| Compound | Symmetry | System | Method | Remark | Result | experiment |
|---|---|---|---|---|---|---|
| In4PSb3 | R3m | -4.5% equibiaxial strain in (0001) | r²SCAN+SOC | - | DOS within ~0.2 eV of EF 0.025 states/eV per atom; E(ε) − E(0) 44.09 meV/atom; average of the two in-plane principal stresses (tension taken as positive) -5.074 GPa | - |
| corundum vanadium(III) oxide | - | -1% equibiaxial strain in (11-20) | mBEEF | - | DOS within ~0.2 eV of EF 0.545 states/eV per atom; degree of spin polarisation around EF 99.95 %; maximum spin magnetic moment on a single atom 1.955 μB | unstrained V2O3 (R-3c): ordered moment 1.2 μB (for V) |
| Lu3As2Bi | P-3m1 | - | HSE06 | - | DOS within ~0.2 eV of EF 0.151 states/eV per atom | - |
| Be2CuGaS4 | I-42m | - | PBEsol+D3 | doubtful | hole effective mass (harmonic mean over directions) 0.600 m_0 | - |
| Ni2Ge (dinickel germanide) | P-62m | - | PBEsol | - | V/N 11.6 Å^3/atom | - |
| InGa5AlP7 | R3m | on the lattice of InGa5AlAs7 | PET-MAD-S 1.6 (machine-learned potential) | - | minimum optical phonon frequency ω_min at the Γ point (imaginary modes negative) 40.02 cm^-1 | - |
| ScPd5P | P4/mmm | - | SevenNet-l3i5 (machine-learned potential) | - | minimum optical phonon frequency ω_min at the Γ point (imaginary modes negative) 83.13 cm^-1 | - |
| ZnCu2 | Fd-3m | - | AM05 | - | DOS within ~0.2 eV of EF 0.381 states/eV per atom | - |
| AsSeCl | P3m1 | under an applied pressure of 3 GPa | HSE06+D3 | - | V/N 22.0 Å^3/atom | - |
| Mn3FeNi2 | P4/mmm | - | MEAM (force field) | doubtful: it relaxed to a cell whose proportions differ from the given one's by over 8% | stiffness matrix element C11 118.4 GPa; stiffness matrix element C12 194.8 GPa; stiffness matrix element C13 141.3 GPa; stiffness matrix element C33 193.5 GPa; stiffness matrix element C44 94.89 GPa | - |
| Cd2Hg3STe4 | Cm | uniaxially strained by -1.6% along [010] | N12 | - | minimum optical phonon frequency ω_min at the Γ point (imaginary modes negative) 18.65 cm^-1 | - |
| AgCu6Ge | P-6m2 | - | MACE-MPA-0 (machine-learned potential) | - | stiffness matrix element C44 30.35 GPa; Poisson's ratio (Voigt–Reuss–Hill average) 0.367; longitudinal wave velocity of the polycrystalline aggregate 4.351 km/s; transverse sound velocity vt of the polycrystalline aggregate 1.993 km/s; ΘD (elastic) 282.8 K | - |
| TaNi | P4/nmm | - | PBEsol | - | DOS within ~0.2 eV of EF 0.541 states/eV per atom; average band velocity magnitude at EF 4.344 10⁵ m/s; isotropic shear modulus μ (Hill approximation) 86.96 GPa; aggregate Young's modulus Y (VRH) 231.7 GPa; stiffness matrix element C11 298.1 GPa; stiffness matrix element C12 205.7 GPa | - |
| r-BN | R3m | +2% biaxial strain in the (0001) plane, other dimensions held | HSE06 | - | computed smallest direct gap 5.944 eV | BN (hexagonal (layered), P63/mmc): smallest direct gap 6.42 eV (film, 300 K, photocurrent excitation spectroscopy) |
| In4GaN5 | I-4 | - | PET-MAD-S 1.6 (machine-learned potential) | - | K0 147 GPa | - |
| BaBeSbH | P3m1 | - | r²SCAN+D4 | - | total (electronic + ionic) dielectric constant 13.4 | - |